wurtzite AsGa; PBE+D3(BJ); volume: 22.9 Å³/atom; vs experimental value: AsGa (F-43m): volume 22.59 Å³/atom (diffraction)
rhombohedral Cl2INa [R-3m, rhombohedral]; DFT (PBE); mean electron mass: 1.25 m_e
tetragonal O3W [P-421m, tetragonal], -1.5% biaxial strain parallel to (001); DFT (PBE); calculated band gap: 0.98 eV; vs experimental value: unstrained O3W (P21/c): band gap 2.7 eV
orthorhombic Co3NiRuSi10 [Imm2, orthorhombic], +1% biaxial strain parallel to (001); r2SCAN meta-GGA; lattice constant a: 3.814 Å; lattice constant b: 5.499 Å; lattice constant c: 18.83 Å; density: 5.192 g/cm³; mean distance to the nearest neighbour: 2.311 Å; shortest distance from Co to its first shell of neighbours: 2.295 Å
hexagonal Ge3Ta5 [P63/mcm, hexagonal]; DFT (PBEsol); lattice constant a: 7.581 Å; lattice constant c: 5.284 Å; density: 14.18 g/cm³; mean distance to the nearest neighbour: 2.626 Å; vs experimental value: a = 7.581 Å (D8_8)
tetragonal CNTiV [P4/mmm, tetragonal], keeping the TiNbCN lattice; LAK; density of states within about 0.2 eV of the Fermi level: 0.657 states/eV per atom; mean Fermi velocity: 4.010 10⁵ m/s
tetragonal CdNiZn2 [P4/mmm, tetragonal]; DFT (PBE); lowest optical phonon at the zone centre (negative if imaginary): 57.10 cm⁻¹
tetragonal HfS4V [P-4m2, tetragonal]; DFT (PBEsol); lattice constant a: 4.205 Å; lattice constant c: 6.107 Å; density: 5.500 g/cm³; mean distance to the nearest neighbour: 2.465 Å